First-principles data

Q: What does PBE+D3(BJ) give for an atomically thin sheet of WSSe (untwisted bilayer, Se facing a hollow of the other layer) (remark: doubtful)?
A: The electron affinity is 4.57 eV.

Task: estimate the DFT (PBE) result for orthorhombic Fe2Co2PdPtNi2 (Pmmm, orthorhombic) (2/2 superlattice) (remark: doubtful: it includes the strain energy of another functional's geometry).
Answer: energy of formation -0.08 eV/atom

Q: What does DFT (PBE) give for trigonal ordered Hf0.5Ti0.5N (P-3m1, trigonal)?
A: The density of states within about 0.4 eV of the Fermi level is 0.433 states/eV per atom.

Task: estimate the vdW-DF2 result for orthorhombic SrPdPt (Imma, orthorhombic) (1/1 superlattice) (remark: doubtful: it includes the strain energy of another functional's geometry).
Answer: energy of formation -0.90 eV/atom

Q: What does DFT (PBEsol) give for AgTaO3 (R-3c)?
A: The volume is 12.0 Å³/atom.
In the lab, AgTaO3 (R3c) shows a volume of 12.10 Å³/atom (diffraction).

Task: estimate the DFT-LDA result for orthorhombic Ta3Nb3C2N4 (Pmm2, orthorhombic) (2/2 superlattice).
Answer: energy of formation -1.33 eV/atom

Q: What does DFT (PBE) give for tetragonal indium (I4/mmm, tetragonal)?
A: The density is 6.929 g/cm³ and the mean distance from In to its 12 nearest neighbours is 3.392 Å.
Experiment gives it a density of 7.29 g/cm³ (distorted cubic close-packed, 298 K).

Q: What does PBE+D3 give for Al2PAs (P-4m2)?
A: The hole mass (harmonic mean over directions) is 0.290 m_e.

Task: estimate the DFT (PBEsol) result for tetragonal VGeO4 (P-421m, tetragonal) (2/2 superlattice).
Answer: volume 9.6 Å³/atom

Q: What does SCAN give for monoclinic YScAlInN4 (Cm, monoclinic) (1/1 superlattice) (remark: doubtful: it includes the strain energy of another functional's geometry)?
A: The energy of formation is -1.26 eV/atom.

Task: estimate the MACE-MPA-0 (machine-learned potential) result for rhombohedral MgZnSnSiO6 (R3, rhombohedral) (2/2 superlattice).
Answer: energy of formation -2.18 eV/atom

Q: What does rev-vdW-DF2 give for a sheet of CdBr2 (two layers, parallel, Br over Cd)?
A: The electron affinity is 4.43 eV.